Calculated properties

[r2SCAN meta-GGA] orthorhombic Mg₂Cu₃ (Cmce): 3d-projected electron count per Cu site in the occupied bands = 9.8, centroid of the occupied Cu 3d PDOS (EF = 0) = -3.21 eV
[r²SCAN+U] monoclinic CuIrAsO₆ (C2/c): mean Bader atomic volume of copper = 9.6 Å3, mean Bader atomic volume of iridium = 11.4 Å3, mean Bader atomic volume of arsenic = 6.0 Å3, mean Bader atomic volume of oxygen = 11.2 Å3
[r2SCAN meta-GGA] Ga27As26N (F-43m): 4s-projected electron count per Ga site in the occupied bands = 1.0, occupied Ga 4s band center relative to the valence band maximum = -7.02 eV, 4p-projected electron count per Ga site in the occupied bands = 1.7, occupied Ga 4p band center relative to the valence band maximum = -4.18 eV, 4s-projected electron count per As site in the occupied bands = 1.4, occupied As 4s band center relative to the valence band maximum = -11.01 eV
[r²SCAN+rVV10] C12H17ClN3O6 (Fdd2): nearest-neighbour bond length d(H–N) = 1.02 Å, nearest-neighbour bond length d(C–H) = 1.08 Å, nearest-neighbour bond length d(O–N) = 1.26 Å, nearest-neighbour bond length d(C–N) = 1.34 Å, nearest-neighbour C–C distance = 1.37 Å, nearest-neighbour bond length d(O–Cl) = 1.44 Å
[r²SCAN+U] rhombohedral Cu₃(PO₄)F₃ (R3): nearest-neighbour bond length d(P–O) = 1.54 Å, nearest-neighbour bond length d(Cu–F) = 1.85 Å
[r2SCAN meta-GGA] tetragonal Sr₂Pt₄Sn₃Sb (P4̄m2): perceptual lightness L* = 82, redness (a*) = -1, yellowness (b*) = 12, CIELAB chroma = 12
[r²SCAN+rVV10] triclinic C₁₆H₁₂BrMnN₂O₃S (P1̄): me* (3° from [100]) = 6.8 m_0, effective mass of electrons (6° from the normal to the a–c plane) = 29 m_0
[r²SCAN+rVV10] orthorhombic BaSr₃Pd (Cmmm): D(EF) = 0.65 per eV per atom
[r²SCAN+rVV10] orthorhombic rhodium hexafluoride: theoretical minimum vertical gap between the valence and conduction bands = 1.33 eV
[r2SCAN meta-GGA] trigonal Sc₃TiC₂S₂ (P3m1): nearest-neighbour bond length d(Ti–C) = 2.22 Å, nearest-neighbour bond length d(Sc–C) = 2.29 Å, nearest-neighbour bond length d(Ti–S) = 2.54 Å, nearest-neighbour bond length d(Sc–S) = 2.62 Å
[r²SCAN+rVV10] monoclinic C₂H₅Cl (P2₁/c): volume = 10.0 Å³ per atom [measured: volume = 10.85 Å³/atom (100 K, diffraction)]
[r²SCAN+U] rhombohedral RbNa₂NpI₆ (R3): m(Np) = 3.87 μ_B
[r²SCAN shifted to the HSE06 gap] BiZrNbO6 (P-31c): static refractive index n(0) = 2.29, electronic part of the relative permittivity (εel) = 5.25, RI at 589 nm = 2.38, long-wavelength refractive-index anisotropy = 0.077, optical anisotropy Δn (589 nm) = 0.074, Abbe value = 18
[r2SCAN meta-GGA] tetragonal Nb₂Fe₅SiB₂ (P4/mbm): product of resistivity and electron mean free path along the least favourable axis = 61.1 ×10⁻¹⁶ Ω m²
[r²SCAN+U] triclinic Cr₄(P₄O₁₃)(PO₄)(P₂O₇) (P1̄): 3d-projected electron count per Cr site in the occupied bands = 4.0, centroid of the occupied Cr 3d PDOS (EF = 0) = -2.86 eV, 3p-projected electron count per P site in the occupied bands = 1.1, centroid of the occupied P 3p PDOS (EF = 0) = -6.43 eV, 2p-projected electron count per O site in the occupied bands = 5.0, centroid of the occupied O 2p PDOS (EF = 0) = -4.03 eV
[r2SCAN meta-GGA] Sc2Mg (P-3m1): theoretical VBM–CBM gap = 0.00 eV